Calculated properties

When CSnTi$_{2}$ MAX phase ([0001], [1$\bar{1}$00] shear strain component = +2.25%) is calculated with PET-MAD-S 1.6 (machine-learned potential), the energy relative to the unstrained cell is 2.143 meV/atom and the shear stress is 1.988 GPa.
When ZnBi$_{2}$TiO$_{6}$ (zinc bismuth titanium oxide) (R3, #146) is calculated with PBEsol, the density is 8.289 g/cm³, the mean distance to the nearest neighbour is 2.017 Å, the lattice constant a is 5.596 Å, the lattice constant c is 13.90 Å and the mean distance from the Ti site to its 6 nearest neighbours is 1.987 Å.
We ran r2SCAN on B33 NiZr (biaxial ε$_{∥}$ = -2.4%, (001) plane) and found that its lattice constant a is 3.191 Å, its lattice constant b is 9.763 Å, its lattice constant c is 4.160 Å, its density is 7.683 g/cm³, its mean distance to the nearest neighbour is 2.658 Å and its shortest distance from Ni to its first shell of neighbours is 2.638 Å. Measurements on NiZr (Cmcm) find a = 3.268, c = 4.101 Å (on the paper's own axes).
We ran PET-MAD-S 1.6 (machine-learned potential) on ZrNb$_{2}$N$_{3}$ (zirconium niobium nitride) (Immm, #71) (biaxial ε$_{∥}$ = +1%, (001) plane) and found that its volume is 11.4 Å³ per atom.
When Li$_{2}$NbSbSe$_{6}$ (R$\bar{3}$, #148) is calculated with PET-OMAD-S (machine-learned potential), the lowest optical phonon at the zone centre (negative if imaginary) is -35.47 cm⁻¹.
We ran WC on the Mo-In compound MoIn$_{4}$ (Immm, #71) and found that its magnetic moment is 0.21 μB per atom.
When the Nb-Ag compound Nb$_{4}$Ag (I4/mmm, #139) is calculated with SevenNet-l3i5 (machine-learned potential) (remark: doubtful: it relaxed to a cell whose proportions differ from the given one's by over 8%), the lowest optical phonon at the zone centre (negative if imaginary) is 96.13 cm⁻¹.
When NiAs-type CrSe (P63/mmc) is calculated with PET-OMat-S (machine-learned potential) (remark: not the ground state), the volume is 19.6 Å³ per atom. In the lab, it shows a volume of 17.97 Å³/atom (diffraction).
When Hf$_{3}$MoN$_{4}$ (hafnium molybdenum nitride) (Cmmm, #65) is calculated with PBE, the formation energy is -1.53 eV per atom.
We ran PBE+D3(BJ) on Hf$_{3}$S$_{5}$Se (P3m1, #156) and found that its volume is 22.1 Å³ per atom.
We ran PBEsol on InAl4Sb5 (Cm) and found that its hole mass (harmonic mean over directions) is 0.159 m_e.
When TiHf3C3N (R3m) (+2% biaxial strain in the (0001) plane) is calculated with PBE, the theoretical band gap is 0.00 eV.
When CrMnB$_{8}$ (chromium manganese boride) (C2/m, #12) (-1.2% strain applied along the [100] axis) is calculated with PBE, the density of states within about 0.2 eV of the Fermi level is 0.158 states/eV per atom, the spin polarisation near the Fermi level is 27.03 %, the largest spin moment on one atom is 0.624 μB, the energy relative to the unstrained cell is 1.846 meV/atom and the uniaxial stress, positive in tension is -6.631 GPa.
When ordered HgSe$_{0.25}$Te$_{0.75}$ (R3m, #160) (biaxial ε$_{∥}$ = -3%, (0001) plane) is calculated with Stillinger-Weber (force field), the energy relative to the unstrained cell is 13.32 meV/atom and the mean in-plane stress, positive in tension is -2.200 GPa.
When ordered Cd$_{0.5}$Zn$_{0.5}$O (P$\bar{4}$m2, #115) (biaxial ε$_{∥}$ = -1%, (100) plane) is calculated with PBE, the volume is 14.4 Å³ per atom.
We ran optB88-vdW on ordered CoGa$_{0.5}$Al$_{0.5}$ (P4/mmm, #123) (+1.6% (100) biaxial strain, out-of-plane dimension fixed) and found that its density of states within about 0.2 eV of the Fermi level is 0.577 states/eV per atom, its mean Fermi velocity is 2.428 10⁵ m/s, its energy relative to the unstrained cell is 6.951 meV/atom and its mean in-plane stress, positive in tension is 5.696 GPa.